1. Li₂Ga₂SeTe₃ in C2, no. 5: DFT-LDA harmonic mean of the directional hole effective masses 0.329 m0
2. FeRuRhGe in F4̄3m, no. 216: HISS N(E) within ~0.2 eV of EF 0.186 states/eV per atom, DOS spin polarization near EF 96.78 %, largest atomic spin magnetic moment 3.634 μB
3. NiAlGe in F4̄3m, no. 216, at a pressure of 16 GPa: PET-OMAD-S (machine-learned potential) lowest optical-branch frequency at the BZ center (negative for an imaginary mode) 262.7 cm^-1
4. HfRu₂Ge in Fm3̄m, no. 225: DFT-LDA N(E) within ~0.2 eV of EF 0.102 states/eV per atom
5. In₂Ga₂PAs₃ in P3m1, no. 156: DFT (PBEsol) mean atomic volume 24.7 Å³/atom
6. Ga₂B₃P₅ in Imm2, no. 44: DFT (PBEsol) mean atomic volume 14.5 Å³/atom
7. ordered Al₀.₂₅Ga₀.₇₅Sb in P4̄3m, no. 215: PET-OMat-S (machine-learned potential) directionally averaged lattice thermal conductivity κL at room temperature 26.68 W/mK, lattice thermal conductivity (κxx + κyy + κzz)/3 at room temperature with one isotope per element 27.19 W/mK
8. Ti₅VCN₅ in P3m1, no. 156: SevenNet-0 (machine-learned potential) bulk modulus B0 262 GPa
9. BaCd3Se4 in P63/mmc: r2SCAN+D4 (remark: doubtful: it includes the strain energy of another functional's geometry) ΔHf -1.02 eV atom⁻¹
10. WMnRuAl in F4̄3m, no. 216: MACE-MPA-0 (machine-learned potential) lowest optical-branch frequency at the BZ center (negative for an imaginary mode) 147.2 cm^-1
11. Tl2SiSe3 in P-1, -0.8% biaxial strain in the (001) plane: HSE06 hybrid DFT cell length a 7.061 Å, lattice parameter b 7.038 Å, lattice parameter c 8.886 Å, density 6.002 g/cm³, average nearest-neighbor distance 2.548 Å, minimum first-shell coordination distance d_min of Si 2.233 Å; vs experiment: Tl2SiSe3 (P-1): a = 6.875, b = 6.866, c = 8.731 Å (X-ray diffraction, on the paper's own axes); unstrained Tl2SiSe3 (triclinic, P-1): density = 6.49 g/cm³ (X-ray density)
12. Ba₂CoAuN in P4/mmm, no. 123, at a pressure of 3 GPa: PBEsol+DMFT largest paramagnetic-state d-shell local moment at long times 0.792 μB, largest instantaneous d-shell moment m_inst 1.667 μB, quasi-particle mass in units of the bare band mass 2.047
13. Ba2PtO4 in Cmmm: MACE-MPA-0 (machine-learned potential) (remark: without LO-TO splitting) top zone-centre optical mode 464 cm^-1
14. NaK₂Rb₂F₅ in C2/m, no. 12: r2SCAN meta-GGA lowest optical-branch frequency at the BZ center (negative for an imaginary mode) 73.49 cm^-1, average high-frequency dielectric constant 1.986, static refractive index n(0) averaged over directions 1.409
15. Rh₅Ni in P4/mmm, no. 123: MACE-MPA-0 (machine-learned potential) mean atomic volume 13.7 Å³/atom
16. gamma′-TiNi₃: r2SCAN meta-GGA (remark: doubtful: the average over energy may be far from the value at the Fermi level itself, and can even change the other way) N(E) within ~0.2 eV of EF 0.398 states/eV per atom, mean Fermi velocity ⟨vF⟩ 2.137 10⁵ m/s
17. BeHg4Te5 in I-4: r2SCAN+SOC mean atomic volume 32.1 Å³/atom
18. Sc₂TiZn in P4/mmm, no. 123: optB86b-vdW (remark: doubtful: it includes the strain energy of another functional's geometry) ΔHf -0.14 eV atom⁻¹
19. RbKAuSb in P2₁/m, no. 11: DFT (PBEsol) (remark: doubtful) average high-frequency dielectric constant 7.723, static refractive index n(0) averaged over directions 2.779
20. SrMgTi₂SnO₈ in Cm, no. 8: r2SCAN meta-GGA ΔHf -2.88 eV atom⁻¹
21. ordered Hg₀.₆Zn₀.₄Te in I4̄m2, no. 119, uniaxial strain ε = +1.2% along [001]: r2SCAN meta-GGA cell length a 4.488 Å, lattice parameter c 32.43 Å, density 6.967 g/cm³, average nearest-neighbor distance 2.738 Å, minimum first-shell coordination distance d_min of Te 2.676 Å, longest center-to-vertex distance in the Te coordination polyhedron 2.837 Å
22. MoAl₄ in R3̄m, no. 166: MACE-MPA-0 (machine-learned potential) mean atomic volume 16.0 Å³/atom
23. RbNa2Sc3Se6 in Cm: rMS-RPBEl ΔHf -1.56 eV atom⁻¹
24. SrSn₄S₅ in Immm, no. 71: DFT (PBEsol) highest Gamma-point phonon wavenumber of the calculated cell 246.3 cm^-1